DFT-HSE06 gives AuLa4NaO8 (#65) a theoretical least direct gap of 3.72 eV, a theoretical band gap with spin-orbit coupling of 3.70 eV and a theoretical least direct gap with spin-orbit coupling of 3.70 eV. DFT-HSE06 gives Hg2BaO2Cl2 (#127) a theoretical least direct gap of 3.12 eV, a theoretical band gap with spin-orbit coupling of 2.98 eV and a theoretical least direct gap with spin-orbit coupling of 2.98 eV. DFT-HSE06 gives V2TaO6 (#38) a theoretical least direct gap of 1.51 eV and a theoretical band gap with spin-orbit coupling of 1.39 eV. DFT-HSE06 gives Ce2SiO4Se (#57) a theoretical least direct gap of 3.54 eV. DFT-HSE06 gives GaCrF3 (P-1) a theoretical least direct gap of 2.16 eV. r2SCAN+U predicts that AlGaMnO4 (#63) has a theoretical least direct gap of 1.86 eV. DFT-HSE06 predicts that IrTe6Br3 (#167) has a theoretical least direct gap of 1.81 eV, a theoretical band gap with spin-orbit coupling of 1.31 eV and a theoretical least direct gap with spin-orbit coupling of 1.60 eV. DFT-HSE06 gives AuI (P42/ncm) a theoretical least direct gap of 2.61 eV, a theoretical band gap with spin-orbit coupling of 1.96 eV and a theoretical least direct gap with spin-orbit coupling of 2.40 eV. DFT-HSE06 predicts that HgCdRe2O8 (C2/m) has a theoretical least direct gap of 3.65 eV, a theoretical band gap with spin-orbit coupling of 3.52 eV and a theoretical least direct gap with spin-orbit coupling of 3.61 eV. DFT-HSE06 gives C4H12CoO9 (#9) a theoretical least direct gap of 4.06 eV. r2SCAN+rVV10 predicts that Ba2ZnSbAs (P21/m) has a theoretical least direct gap of 0.55 eV and a theoretical band gap with spin-orbit coupling of 0.52 eV. DFT-HSE06 predicts that β-Y2NCl3 (C2/m) has a theoretical least direct gap of 3.76 eV and a theoretical band gap with spin-orbit coupling of 3.10 eV. DFT-HSE06 predicts that ordered CuSn0.5Si0.5Te2 (#42) has a theoretical least direct gap of 0.81 eV, a theoretical band gap with spin-orbit coupling of 0.15 eV and a theoretical least direct gap with spin-orbit coupling of 0.73 eV. DFT-r2SCAN predicts that Cr2PdAg2S6 (#12) has a theoretical least direct gap of 1.18 eV. DFT-HSE06 predicts that MnRb2CsH6 (#225) has a theoretical least direct gap of 2.07 eV. DFT-HSE06 gives La2B2C3 (#12) a theoretical least direct gap of 0.27 eV, a theoretical band gap with spin-orbit coupling of 0.27 eV and a theoretical least direct gap with spin-orbit coupling of 0.27 eV. DFT-HSE06 predicts that C13H16N4O3 (P-1) has a theoretical least direct gap of 4.83 eV and a theoretical band gap with spin-orbit coupling of 4.77 eV. DFT-HSE06 gives VGa2FeO6 (#15) a theoretical least direct gap of 1.38 eV. DFT-HSE06 gives TaInSr2O6 (#12) a theoretical least direct gap of 5.75 eV, a theoretical band gap with spin-orbit coupling of 5.73 eV and a theoretical least direct gap with spin-orbit coupling of 5.73 eV. When TaInSr2O6 (P21/c) is measured, the band gap is 3.84 eV (powder, diffuse reflectance). DFT-HSE06 gives Cr2LaNaO8 (#119) a theoretical least direct gap of 3.70 eV and a theoretical band gap with spin-orbit coupling of 3.70 eV. DFT-HSE06 gives NpScNa2S4 (#10) a theoretical least direct gap of 1.06 eV. DFT-r2SCAN gives NbNaKOF5 (#33) a theoretical least direct gap of 5.21 eV. DFT-HSE06 gives NiZnGe2O6 (#14) a theoretical least direct gap of 3.77 eV. DFT-HSE06 gives Mn2RbCs2F7 (#139) a theoretical least direct gap of 5.37 eV.